Task: estimate the LAK result for YNiB2 in Amm2.
Answer: density of states within about 0.2 eV of the Fermi level 0.553 states/eV per atom and mean Fermi velocity 2.868 10⁵ m/s

Task: estimate the HSE result for Ti2S in P63/mmc.
Answer: density of states within about 0.2 eV of the Fermi level 0.381 states/eV per atom

Q: What does LDA give for TaPdAl in I4mm, no. 107?
A: The density of states within about 0.2 eV of the Fermi level is 0.339 states/eV per atom and the mean Fermi velocity is 4.806 10⁵ m/s.

Q: What does HSE give for SnPb3CGe3 in P3m1, no. 156?
A: The density of states within about 0.2 eV of the Fermi level is 0.121 states/eV per atom.

Task: estimate the GGA-PBEsol result for Cu in Fm-3m (+2% uniaxial strain along [001]).
Answer: density of states within about 0.2 eV of the Fermi level 0.300 states/eV per atom, mean Fermi velocity 10.85 10⁵ m/s, Drude plasma energy (mean over directions) 9.074 eV, Drude plasma energy (in the basal plane) 9.066 eV, Drude plasma energy (along c) 9.091 eV and resistivity times mean free path, ρλ (mean over directions) 6.524 10⁻¹⁶ Ω m²
Measurements on unstrained Cu (Fm-3m) find a plasma energy of 9.04 eV (unscreened Drude value) and a plasma energy of 8.8 eV (Drude fit to optical data).

Q: What does r2SCAN+SOC give for TaWMo2P4 in Fmm2, no. 42?
A: The density of states within about 0.2 eV of the Fermi level is 0.382 states/eV per atom.

Q: What does vdW-DF3-opt1 give for CaIrRuGe2 in I-4m2, no. 119?
A: The density of states within about 0.2 eV of the Fermi level is 0.493 states/eV per atom.

Q: What does LDA give for Sn2In2STe4 in P-3m1, no. 164?
A: The density of states within about 0.2 eV of the Fermi level is 0.236 states/eV per atom.